Substitutional As on the O site (site 2 of 2) in Al2CO in Ima2 (1 out of 8) was studied in vdW-DF2 (remark: doubtful), where its net spin magnetisation per cell equals 0.000 μB and its maximum atom-resolved spin moment equals 0.000 μB. Li4TaBiNb2O12 in R3 was studied in DFT (PBE), where its electron effective mass m* equals 2.31 m_0. The (010) surface of Ta2O5 in Pmmn (13.0 Å film) was studied in vdW-DF, where its IP equals 5.43 eV. Within DFT (PBEsol), a sheet of TiPt2Te2Se4 is found to have a ΔH_f of -0.52 eV atom⁻¹. A (010)-oriented surface of GeSiN2O in Cm (9.0 Å thick) was studied in RPBE, where its electron affinity χ equals 4.44 eV. Within DFT (PBE), a (110)-oriented surface of LiCuH2 in I-42d (6.0 Å thick) is found to have a calculated minimum direct band gap of 2.313 eV. When PbSe0.5Te0.5 (alloy, Fm-3m) is measured, the band gap is 0.3 eV (300 K, optical gap). Within DFT (PBE), ordered PbSe0.5Te0.5 in R-3m is found to have a calculated largest E_g near the Fermi energy of 0.429 eV and a calculated gap between the highest occupied and lowest unoccupied levels of 0.429 eV. Substitutional Ta on the Hf site (3-fold site) in Hf8C5 in R-3m (doped with 12.5% tantalum) was studied in DFT (PBEsol), where its cell length a equals 6.463 Å, its c lattice constant equals 15.80 Å, its average distance from the impurity site to the 3 nearest atoms equals 2.159 Å and its lattice volume change on a per-atom basis equals -1.783 %. A neutral B-site vacancy (site 3 of 4) in B12AsP in R3m (supercell size: 56 atoms) was studied in r2SCAN+D3(BJ), where its net spin magnetisation per cell equals 1 μB and its maximum atom-resolved spin moment equals 0.156 μB. Within AM05, a neutral N vacancy (next to 3 Si) in ZrSi5N8 in I-4 (28-atom cell) is found to have a net spin magnetisation per cell of 0.998 μB and a maximum atom-resolved spin moment of 0.171 μB. A sheet of Si3H (fluorine replacing the outermost hydrogen) was studied in DFT (LDA), where its electron affinity χ equals 6.06 eV. Within DFT (PBEsol), substitutional B on the N site (next to 2 Hf, 2 Ti and 2 Zr) in ordered Hf0.5ZrTi0.5N in Amm2 (1 out of 8) is found to have a substitution energy of 2.87 eV.